MnFeTi2O6 (space group R3), at 1.5 GPa | r²SCAN | magnetic moment: 0.1 μB per atom
Mn3NiN (space group Pm-3m), -0.75% uniaxial strain along [001] | GGA-PBEsol | calculated band gap: 0.0 eV
Y2ScAlO6 (space group P-6m2), at 6 GPa | GGA-PBEsol | change in volume: -3.216 %
lacunar spinel GaMo$_4$Se$_8$, ε$_{biax}$ = +1.2% in the (110) plane | GGA-PBEsol | largest spin moment on one atom: 0.154 μB | energy relative to the unstrained cell: 0.034 meV/atom | mean in-plane stress, positive in tension: 1.320 GPa
AlAsGa$_2$N$_4$ (space group P$\bar{4}$m2) | GGA-PBEsol | lowest optical phonon at the zone centre (negative if imaginary): -187.8 cm⁻¹
Al4GaN5 (space group R3m), +1.6% biaxial strain in the (0001) plane | PET-MAD-S 1.6 (machine-learned potential) | energy relative to the unstrained cell: 7.790 meV/atom | mean in-plane stress, positive in tension: 7.263 GPa
Mg$_6$S$_7$Zn (space group R$\bar{3}$m), ε$_{biax}$ = -0.75% in the (0001) plane | GGA-PBE | calculated band gap: 1.8 eV
BiO$_3$Sc (space group R3c) | GGA-PBEsol | calculated band gap: 3.1 eV
AgGaSn (space group I4mm) | MACE-MPA-0 (machine-learned potential) | volume: 22 Å³ per atom
C$_2$InScZn (space group P$\bar{4}$m2) | optB88-vdW | volume: 16 Å³ per atom
ordered In$_{0.5}$Ga$_{0.5}$S$_{0.5}$Se$_{0.5}$, freestanding sheet | GGA-PBE | lattice constant a: 3.846 Å | mean distance to the nearest neighbour: 2.530 Å | height between the outermost atoms: 5.046 Å | shortest distance from S to its first shell of neighbours: 2.438 Å | longest distance from S to its first shell of neighbours: 2.438 Å
AlAs$_4$B$_3$ (space group C2/m) | PBE+D3(BJ) | density of states within about 0.4 eV of the Fermi level: 0.097 states/eV per atom
F$_5$LiV (space group C2/c) | PBE+U | lattice constant a: 8.075 Å | lattice constant b: 7.220 Å | lattice constant c: 7.614 Å | β of the conventional cell: 118.5 °
TiIrO4 (space group Cmmm) | GGA-PBE (remark: doubtful: it includes the strain energy of another functional's geometry) | formation energy: -1.9 eV per atom
MnO$_6$SnV$_2$ (space group P2$_1$/m) | r²SCAN | largest spin moment on one atom: 4.510 μB
ScZnSi (space group P-6m2) | GGA-PBE | bulk modulus: 90 GPa
CSi3 (space group R3m) | r²SCAN | density: 2.726 g/cm³ | mean distance to the nearest neighbour: 2.023 Å | lattice constant a: 3.395 Å | lattice constant c: 17.62 Å | mean distance from the C site to its 4 nearest neighbours: 2.006 Å
ordered SnS$_{0.5}$Se$_{1.5}$ (space group P$\bar{6}$m2), at the lattice parameters of W$_2$SSe$_3$ | PBE+D3(BJ) | mean distance to the nearest neighbour: 2.690 Å | mean distance from the Sn site to its 6 nearest neighbours: 2.807 Å
Pb2HfTiO6 (space group R3m) | SevenNet-l3i5 (machine-learned potential) (remark: without LO-TO splitting) | highest zone-center phonon: 780 cm⁻¹
GaAlNAs (space group P3m1), on the lattice of GaAlNP | PET-OMat-S (machine-learned potential) (remark: without LO-TO splitting) | highest zone-center phonon: 713 cm⁻¹
rock salt CTa | r²SCAN | volume: 11 Å³ per atom; vs lab value: volume = 11.04 Å³/atom (diffraction)
Hf$_2$KLaO$_6$ (space group Amm2), relaxed from the Cm phase | PW91 | energy relative to the Amm2 structure: 0.00 meV/atom
LuRh3C (space group Pm-3m) | MACE-MPA-0 (machine-learned potential) | volume: 14 Å³ per atom
Ga5AlAs5P (space group P3m1) | MACE-MPA-0 (machine-learned potential) | volume: 23 Å³ per atom
ordered Ge$_{0.5}$Si$_{2.5}$N$_4$ (space group R$\bar{3}$m), ε$_{biax}$ = -0.75% in the (0001) plane | GGA-PBEsol | calculated band gap: 2.4 eV
HfS$_4$Sn (space group Pc) | r²SCAN | electron effective mass: 0.61 electron masses
ordered Cd$_{0.5}$Zn$_{0.5}$S (space group P$\bar{4}$m2) | GGA-PBEsol (remark: doubtful: the k-mesh, or the interpolation on it, may be too coarse) | static dielectric constant: 10
PtS$_4$Sn (space group P3m1) | MACE-MPA-0+D3(BJ) (machine-learned potential) | bulk modulus: 54 GPa
InO$_6$ScY$_2$ (space group R3) | MACE-MPA-0 (machine-learned potential) | bulk modulus: 144 GPa
Al$_2$InN$_3$ (space group P6$_3$mc), applied [1$\bar{1}$00]–[0001] shear of +1.12% | PET-MAD-S 1.6+D3(BJ) (machine-learned potential) | energy relative to the unstrained cell: 0.372 meV/atom | shear stress: 0.870 GPa
HfZrSi2O8 (space group C2/m) | PBE+D3(BJ) | calculated band gap: 2.7 eV
PtPdRu2Si4 (space group Pm) | GGA-PBE | formation energy: -0.6 eV per atom